Calculated properties

formula  space group  system  method  remark  result  lab value
Ge2 Hf1 Zr1  P2_1/m  4/4 superlattice  optB88-vdW  -  density of electronic states g(E) within roughly 0.4 eV on either side of the Fermi level 0.306 states/eV per atom  -
Bi1 Mg2 Sb1 Sr2  I4mm  1/1 superlattice  PET-OMat-S (machine-learned potential)  -  formation energy -0.7 eV atom⁻¹  -
CsRbCd2SbBi  Pma2  2 + 2 superlattice  OFR2  doubtful: the k-mesh, or the interpolation on it, may be too coarse  density of electronic states g(E) within roughly 0.4 eV on either side of the Fermi level 0.137 states/eV per atom  -
Cd1 Hg1 S1 Se1  R3m  -  MACE-MPA-0 (machine-learned potential)  -  elastic modulus C44 11.10 GPa; highest phonon frequency at q = 0 for the cell used in the calculation 254.4 cm-1; isotropic Poisson ratio (VRH) 0.363; polycrystalline longitudinal sound velocity 3.145 km/s; vt (polycrystal) 1.460 km/s; θD from elastic constants 160.0 K  -
Fe1 Mg1 Pd1 Pt1  Pmmm  2/2 superlattice  DFT (PBEsol)  -  formation energy -0.4 eV atom⁻¹  -
Ge1 Ti3  Pm-3n  -  PET-MAD-S 1.6 (machine-learned potential)  -  formation energy -0.5 eV atom⁻¹  -
AlB2-type MgB2  P6/mmm  -  WC  -  volume per atom 9 Å3/atom  volume = 9.68 Å³/atom (diffraction)
cubic TiS2  Fd-3m  -  DFT (PBEsol)  -  volume per atom 18 Å3/atom  TiS2 (C2/m): volume = 39.12 Å³/atom (diffraction)
Pb1 Zr3  P6_3/mmc  -  optB88-vdW  doubtful: it includes the strain energy of another functional's geometry  formation energy -0.1 eV atom⁻¹  -
Nb1 Ru2 Ti1  P4/mmm  -  PET-OMat-S (machine-learned potential)  -  formation energy -0.4 eV atom⁻¹  -
Au1 Cu3  I4/mmm  -  DFT (PBEsol)  -  density of electronic states g(E) within roughly 0.4 eV on either side of the Fermi level 0.288 states/eV per atom  -
Co2 Pt1  Pnma  -  PBEsol+DMFT  -  largest screened d-shell local moment in the paramagnetic phase 0.988 μ_B; max. d-shell μ_inst 1.700 μ_B; ratio of the quasiparticle effective mass to the band mass 2.419  -